Computed values

HfSe3 (hafnium triselenide) (P21/m, no. 11), -1% uniaxial strain along [100]
functional: rev-vdW-DF2
volume per atom: 23 Å³/atom

BeZnSi2P4 (Aem2, no. 39)
functional: GGA-PBEsol
volume per atom: 18 Å³/atom

NOClF4 (I4cm, no. 108), at 2 GPa
functional: r2SCAN+D3(BJ)
volume per atom: 13 Å³/atom

Mg2Ga (P-62c), at 2 GPa
functional: GGA-PBEsol
volume per atom: 19 Å³/atom
observed: Mg2Ga (P-62c) at ambient pressure: volume = 20.15 Å³/atom (diffraction)

AuInS2 (I-42d)
functional: PET-OMat-S (machine-learned potential)
volume per atom: 25 Å³/atom

Be2HgZn2Se5 (R3m, no. 160), +1.5% uniaxial strain along [11-20]
functional: r²SCAN
volume per atom: 22 Å³/atom

Cs2WBr4I2 (I4/mmm, no. 139)
functional: SevenNet-l3i5 (machine-learned potential)
volume per atom: 40 Å³/atom

Zr5TaSi4 (P4/m, no. 83), +2.4% biaxial strain in the (001) plane
functional: r²SCAN
volume per atom: 19 Å³/atom